DFT results

A two-dimensional crystal of HfTaSe4 (P2/m) (number of layers: 2) was studied in PBE+D3(BJ), where its cleavage energy Ecl equals 0.56 J m⁻². V(Si)^{0} in ThSi (P6_3/mmc) (32-atom supercell, Si-rich conditions) was studied in PET-MAD-S 1.6 (machine-learned potential), where its formation energy E_f equals 1.94 eV. The (11-20) surface of CdZn3O4 (P3m1) (8.2 Å film) was studied in HSEsol, where its calculated VBM–CBM gap equals 2.41 eV. As measured, CdZn3O4 (alloy, P63mc) has a band gap of 2.46 eV (film, near-band-edge luminescence). a Ruddlesden-Popper Ba2SnO4(001) slab (13.2-Å-thick slab) was studied in PW91, where its calculated direct band gap equals 2.635 eV. Within DFT (PBEsol), ordered SnS1.5Te0.5 (R-3m) is found to have a lattice parameter a of 7.723 Å and a unit cell dimension c of 17.76 Å. Si(C)^{0} in CSi7 (Amm2) (calculated in a cell of 32 atoms) was studied in DFT (PBE), where its mean outward displacement of first-shell atoms from the defect site equals 0.314 Å and its maximum change in position of a host atom equals 0.330 Å. Within DFT (PBEsol), InGa5As6 (Pm) is found to have a bulk modulus K of 66 GPa. Within DFT (PBEsol), Zn substituting for Co in FeCoPtNi (Pmmm) (25% Zn) is found to have a DOS near EF (about ±0.4 eV) of 0.800 states/eV per atom, a spin polarisation in the vicinity of the Fermi level of -43.00 %, a cell spin magnetic moment of 20.16 Bohr magnetons and a maximum site-projected spin moment of 2.850 Bohr magnetons. an AlB2(11-20) slab (P6/mmm) (12.0-Å-thick slab) was studied in RPBE, where its DOS near EF (about ±0.2 eV) equals 0.163 states/eV per atom. Within DFT (PBE), sphalerite ZnTe is found to have a volume of 29.5 Å³ per atom. In the lab, ZnTe (F-43m) shows a volume of 28.22 Å³/atom (diffraction). Within B3LYP, ordered MoS1.5Se0.5 (P-3m1) is found to have a calculated maximum bandgap in the neighbourhood of the Fermi energy of 1.331 eV and a calculated HOMO-LUMO gap of 1.331 eV. In experiments on MoS1.5Se0.5 (alloy, P63/mmc), the optical gap is 1.79 eV (1 layer, photoluminescence). Within PBE+D3(BJ), Se(W)^{0} in NbWS3Se (P3m1) (calculated in a cell of 24 atoms) is found to have a DOS near EF (about ±0.4 eV) of 0.505 states/eV per atom. The (11-20) surface of GaAlNP (P3m1) (7.0 Å film) was studied in DFT (PBEsol), where its IP equals 5.36 eV. Within DFT (PBEsol), Si(N)^{0} in chalcopyrite MgSiN2 (I-42d) (calculated in a cell of 32 atoms) is found to have a calculated HOMO-LUMO gap of 0.000 eV. Bi(Te) (site 2 of 2) in ordered GeTe0.5Se0.5 (R3m) (1-in-8 replacement) was studied in RPBE (remark: doubtful: it includes the strain energy of another functional's geometry), where its substitution energy E_sub equals 1.17 eV. a CoCuSi4(11-20) slab (R-3m) (5.8-Å-thick slab) was studied in DFT (PBE) (remark: doubtful), where its DOS near EF (about ±0.2 eV) equals 0.512 states/eV per atom. Within SCAN, N(i)^{0} in LaAuAl3 (I4mm) (calculated in a cell of 25 atoms) is found to have a DOS near EF (about ±0.4 eV) of 0.313 states/eV per atom. Within r2SCAN+D3(BJ), a two-dimensional crystal of VF4 (P2_1/c) (number of layers: 1) is found to have an electron affinity of 7.08 eV. A two-dimensional crystal of rhombohedral Bi2Se3 (R-3m) (number of layers: 1) was studied in DFT-LDA, where its IP equals 6.24 eV. Within MACE-MPA-0 (machine-learned potential), the (110) face of sinoite (Si2N2O) (4.7-Å-thick slab) is found to have a γ_surf of 1.73 J m⁻². Within PBE+D3(BJ), a two-dimensional crystal of 1T-TaS2 (P-3m1) (number of layers: 1) is found to have a cleavage energy Ecl of 0.59 J m⁻². Fe4Co (I4/mmm) was studied in MACE-MPA-0 (machine-learned potential), where its volume equals 11.8 Å³ per atom. a SrAs2O6(11-20) slab (P-31m) (7.4-Å-thick slab) was studied in DFT (PBE), where its IP equals 7.25 eV. Within PET-OMat-S (machine-learned potential), FeNiGe2 (Pmn2_1) (remark: without LO-TO splitting) is found to have a maximum zone-center phonon frequency (no LO-TO splitting) of 288 cm-1. V(Ge)^{0} (site 5 of 6) in ordered Sn0.25Ge0.75 (Pmn2_1) (32-atom supercell, Sn-rich conditions) was studied in PET-OMAD-S (machine-learned potential), where its formation energy E_f equals 1.57 eV. Within DFT (PBE), Zn(Mg)^{0} in C15 MgZn2 (Fd-3m) (24-atom supercell, Mg-rich conditions) is found to have a formation energy E_f of 0.84 eV. Within DFT (PBEsol), a MgFeF4(010) slab (Cmmm) (10.2-Å-thick slab) is found to have a magnetic moment of 0.67 μ_B/atom. Ta3Ge4Si2 (C222) was studied in LDA (VWN), where its calculated VBM–CBM gap equals 0.00 eV. A sheet of W2CrMoO12 (Cm) (1 layer) was studied in rVV10, where its average nearest-neighbor distance equals 1.750 Å, its z_max − z_min of the atomic positions equals 6.423 Å, its lattice parameter a equals 7.304 Å and its b lattice parameter equals 7.663 Å. GaBNP (Pmn2_1) was studied in DFT (r2SCAN), where its formation energy equals -0.51 eV/atom. A neutral Au vacancy in Au (Fm-3m) (27-atom cell) was studied in DFT (PBE) (remark: doubtful), where its DOS near EF (about ±0.4 eV) equals 0.347 states/eV per atom. Within MACE-MPA-0 (machine-learned potential), a ZrTa4C5(010) slab (Immm) (9.0-Å-thick slab) is found to have a γ_surf of 1.95 J m⁻².